Within MS2, LuGa3Al2 (P-3m1) is found to have an electronic density of states near the Fermi level (within about 0.2 eV) of 0.209 states/eV per atom.
Within GGA-PBEsol, Ag2Bi2LaSr (P-3m1) is found to have an electronic density of states near the Fermi level (within about 0.2 eV) of 0.421 states/eV per atom, a G_VRH of 23.46 GPa, a VRH Young's modulus of 60.45 GPa, a C11 of 99.17 GPa, a C12 of 38.51 GPa and a C13 of 36.64 GPa.
ordered Ba1.5Sr0.5ZnBiSb (Pm) was studied in rev-vdW-DF2, where its electronic density of states near the Fermi level (within about 0.2 eV) equals 0.123 states/eV per atom.
Within HSE, HfSi2 (hafnium disilicide) (P6222) is found to have an electronic density of states near the Fermi level (within about 0.2 eV) of 0.287 states/eV per atom.
TiTa2Ru (F-43m) (at 9 GPa) was studied in N12, where its electronic density of states near the Fermi level (within about 0.2 eV) equals 1.005 states/eV per atom and its average electron speed at the Fermi level equals 4.524 10⁵ m/s.
InSnZn (P4/nmm) was studied in GGA-PBEsol, where its electronic density of states near the Fermi level (within about 0.2 eV) equals 0.398 states/eV per atom.
Within LDA, AuZn5 (P-62m) (at 10 GPa) is found to have an electronic density of states near the Fermi level (within about 0.2 eV) of 0.150 states/eV per atom.
Mn3Pt (Pm-3m) was studied in HSE, where its electronic density of states near the Fermi level (within about 0.2 eV) equals 0.218 states/eV per atom, its spin polarization near the Fermi level equals -6.29 % and its largest atomic spin magnetic moment equals 3.806 μB. Experimentally, Mn3Pt (Pm-3m) has an ordered moment of 3 μB (for Mn, give or take 0.3, at 77 K, by neutron diffraction, on a powder).
Within LDA, GaMnPt2 (Fm-3m) is found to have an electronic density of states near the Fermi level (within about 0.2 eV) of 0.565 states/eV per atom, an average electron speed at the Fermi level of 5.329 10⁵ m/s, a spin polarization near the Fermi level of -23.35 % and a largest atomic spin magnetic moment of 3.501 μB.
NNi3Sn (Pm-3m) (-3% biaxial strain in the (111) plane) was studied in LDA, where its electronic density of states near the Fermi level (within about 0.2 eV) equals 0.703 states/eV per atom.
Within r²SCAN, TiSi2-type titanium digermanide (+1% biaxial strain in the (001) plane, other dimensions held) is found to have an electronic density of states near the Fermi level (within about 0.2 eV) of 0.337 states/eV per atom, a strain energy per atom of 2.432 meV atom⁻¹ and an avg. in-plane stress (+ = tension) of 2.454 GPa.
AuF6PdRb2 (Fm-3m) was studied in PBEsol+SOC (remark: doubtful: a missing or small moment may come from starting with too little spin, or none), where its electronic density of states near the Fermi level (within about 0.2 eV) equals 0.292 states/eV per atom.
Within HSE, Mo2TaVC4 (R-3m) (on the lattice of Ti2TaVC4) is found to have an electronic density of states near the Fermi level (within about 0.2 eV) of 0.397 states/eV per atom.
Within optB88-vdW, ZrNb2Te6 (P-31m) (on the lattice of ZrTi2Te6) is found to have an electronic density of states near the Fermi level (within about 0.2 eV) of 0.719 states/eV per atom.
Ga2Al2N3P (P3m1) was studied in GGA-PBEsol, where its electronic density of states near the Fermi level (within about 0.2 eV) equals 0.059 states/eV per atom, its G_VRH equals 77.14 GPa, its VRH Young's modulus equals 197.3 GPa, its C11 equals 256.1 GPa, its C12 equals 99.50 GPa and its C13 equals 86.60 GPa.
D022 NbNi3 was studied in MS-PBEl, where its electronic density of states near the Fermi level (within about 0.2 eV) equals 0.408 states/eV per atom and its average electron speed at the Fermi level equals 4.116 10⁵ m/s.
Within r2SCAN+SOC, Hf2WAl3 (R-3m) is found to have an electronic density of states near the Fermi level (within about 0.2 eV) of 0.577 states/eV per atom.
CoAlF6 (R-3) was studied in SCAN+rVV10, where its electronic density of states near the Fermi level (within about 0.2 eV) equals 0.639 states/eV per atom, its spin polarization near the Fermi level equals -100 % and its largest atomic spin magnetic moment equals 3.260 μB.
Within r²SCAN, Al2BiSbTe4 (P2/m) (on the lattice of Al2BiAsTe4) is found to have an electronic density of states near the Fermi level (within about 0.2 eV) of 0.419 states/eV per atom.
W3Ta (P4/mmm) was studied in r²SCAN, where its electronic density of states near the Fermi level (within about 0.2 eV) equals 0.335 states/eV per atom, its average electron speed at the Fermi level equals 7.918 10⁵ m/s, its G_VRH equals 127.2 GPa, its VRH Young's modulus equals 333.1 GPa, its C11 equals 454.0 GPa and its C12 equals 227.7 GPa.
Within LAK, F6LiRbZn (P312) (remark: doubtful: the average over energy may be far from the value at the Fermi level itself, and can even change the other way) is found to have an electronic density of states near the Fermi level (within about 0.2 eV) of 1.130 states/eV per atom.
Within HSE, Si6V2W (C222) is found to have an electronic density of states near the Fermi level (within about 0.2 eV) of 0.210 states/eV per atom.
Within BEEF-vdW, CdTi2 (I4/mmm) (on the lattice of Ti2Ir) is found to have an electronic density of states near the Fermi level (within about 0.2 eV) of 0.977 states/eV per atom and an average electron speed at the Fermi level of 2.805 10⁵ m/s.
Within GGA-PBEsol, AuInTe4 (C2/m) (-1.5% biaxial strain in the (001) plane) is found to have an electronic density of states near the Fermi level (within about 0.2 eV) of 0.500 states/eV per atom, a strain energy per atom of 5.521 meV atom⁻¹ and an avg. in-plane stress (+ = tension) of -2.171 GPa.